First-principles data

* hexagonal GaGeN$_{2}$ (P6$_{3}$/mmc): PET-OMat-S (machine-learned potential) volume 12.3 Å³/atom
* tetragonal Ni$_{2}$NCl (P$\bar{4}$m2): MACE-MPA-0 (machine-learned potential) volume 14.2 Å³/atom
* tetragonal ordered Mg$_{0.5}$Hg$_{0.5}$Te (P4/mmm): r2SCAN volume 27.5 Å³/atom
* trigonal MgZn$_{5}$O$_{6}$ (P3m1), under biaxial strain of +1.5% in the (10$\bar{1}$0) plane: PET-OMAD-S (machine-learned potential) volume 12.0 Å³/atom
* WPtPd (Imm2), -3.6% biaxial strain in the (001) plane: EAM (force field) volume 15.8 Å³/atom
* monoclinic Cd$_{2}$AsPTe$_{6}$ (Cm), -1.5% strain applied along the [010] axis: rev-vdW-DF2 volume 32.5 Å³/atom
* zinc blende AlAs: PBE volume 23.6 Å³/atom [experiment: volume 22.67 Å³/atom (diffraction)]
* trigonal MnNi$_{2}$ (P$\bar{3}$m1): MEAM (force field) volume 11.4 Å³/atom
* rhombohedral Fe$_{2}$CoNi$_{2}$ (R$\bar{3}$m), under biaxial strain of +1.5% in the (0001) plane: PBEsol volume 10.9 Å³/atom
* tetragonal ZrVC$_{2}$ (P4/mmm): PBE volume 11.1 Å³/atom
* tetragonal CuAl$_{2}$ (I4/mmm): PET-OMat-S (machine-learned potential) volume 14.5 Å³/atom [experiment: CuAl2 (I4/mcm): volume 14.96 Å³/atom (diffraction)]
* rhombohedral NiAl$_{3}$ (R$\bar{3}$m), under biaxial strain of -1.5% in the (0001) plane: EAM (force field) volume 13.9 Å³/atom
* rhombohedral CdFeOS (R3m), -0.5% strain applied along the [0001] axis: PET-OMat-S (machine-learned potential) (remark: doubtful: it relaxed to a cell whose proportions differ from the given one's by over 8%) volume 15.3 Å³/atom
* monoclinic ordered PtPdGe$_{0.5}$Si$_{1.5}$ (Pm): r2SCAN volume 15.3 Å³/atom
* TiIr3O8 (Cmmm), +2% uniaxial strain along [001]: PBE volume 10.9 Å³/atom
* tetragonal ordered Sn$_{0.6}$Ge$_{0.4}$ (P4/mbm), +0.5% strain applied along the [110] axis: GFN1-xTB (tight binding) volume 18.5 Å³/atom